Simulation summary

Calculations on Ni2Pt2Co3Mn in P-4m2 with DFT (LDA) yield a calculated band gap of 0.00 eV.
Calculations on Hf2ZrN2 in R3m (at 10 GPa) with LAK yield a calculated band gap of 0.00 eV.
With HSE12, we obtain for MgHg3S4 in R3m a calculated band gap of 1.24 eV.
With PBE0, we obtain for Ag4Hg2Si2SeSTe6 in P1 (remark: doubtful) a calculated band gap of 1.17 eV.
With AM05, we obtain for Zn4PbS5 in I4/mmm a calculated band gap of 0.00 eV.
With HSE06+D3, we obtain for rhombohedral S in R-3 (-2.25% biaxial strain in the (11-20) plane) a calculated band gap of 3.31 eV. Experimentally, unstrained S (orthorhombic, Fddd) has a band gap of 2.6 eV.
With GFN1-xTB (tight binding), we obtain for WSSe in P3m1 (P3m1 chemical order, 20% hetero-pairs) (remark: doubtful: it relaxed to a cell whose proportions differ from the given one's by over 8%) a calculated band gap of 1.05 eV. Experimentally, WSSe (R3m) has an optical gap of 1.77 eV (film, 1 layer, 295 K, micro-photoluminescence peak).
With GLLB-SC, we obtain for Ba2GeSe4 in P21/m (ε_biax = +3% in the (100) plane, all other strains zero) a calculated band gap of 2.98 eV.
With r²SCANh, we obtain for Sc3Ga2N5 in I-4m2 a calculated band gap of 3.15 eV.
Calculations on CaPdSi2Ge in I4mm (on the lattice of CaPdGa2Ge) with HISS yield a calculated band gap of 0.00 eV.
With AM05, we obtain for Ta2Se3 in P21/m (-1.5% biaxial strain in the (100) plane) a calculated band gap of 0.00 eV.
With DFT-HSE06, we obtain for MgPb5Se6 in C2/m a calculated band gap of 1.32 eV.
Calculations on Ir2La in Fd-3m with DFT-r2SCAN yield a calculated band gap of 0.00 eV. In the lab, Ir2La (Fd-3m) shows a band gap of 0 eV (a metal, no gap).
With HSE12s, we obtain for Ba3Mg6Pt3Ag2Au in Fmm2 (-3% biaxial strain in the (010) plane) a calculated band gap of 0.00 eV.
With DFT-HSE06, we obtain for La4SiGe3 in Cm a calculated band gap of 0.00 eV.
Calculations on HfLi2Rb2Te4 in C2/m with DFT-PBEsol yield a calculated band gap of 0.35 eV.
Calculations on Sn2InAg6 in C2/m with AM05 yield a calculated band gap of 0.00 eV.
Calculations on 2H-YCuO2 in P63/mmc (+2.4% biaxial strain in the (10-10) plane, other dimensions held) with evGW0@r²SCAN yield a calculated band gap of 3.96 eV. In experiments on unstrained YCuO2 (phase not stated), the optical gap is 3.5 eV.
Calculations on VPt2Al4 in R-3m (+3% uniaxial strain along [1-100], other dimensions held) with PBEsol+DMFT (remark: not the ground state) yield a calculated band gap of 0.00 eV.
With DFT-HSE06, we obtain for Mn2Ga5 in P4/mbm (+3.6% biaxial strain in the (110) plane, other dimensions held) a calculated band gap of 0.00 eV.
With DFT-r2SCAN, we obtain for CrMgBr6 in R-3 a calculated band gap of 0.00 eV.
With GW (G₀W₀@r²SCAN), we obtain for ScNbO4 in Cmmm (-0.8% uniaxial strain along [100]) a calculated band gap of 3.67 eV. Measurements on unstrained ScNbO4 (monoclinic wolframite-type, P2/c) find a band gap of 4.8 eV (powder, UV-vis diffuse reflectance).
Calculations on TaTi5 in P-62m (ε_[0001] = +1.2%, uniaxial) with DFT-PBEsol yield a calculated band gap of 0.00 eV.
With DFT-r2SCAN, we obtain for MgHg8 in I4/mmm a calculated band gap of 0.00 eV.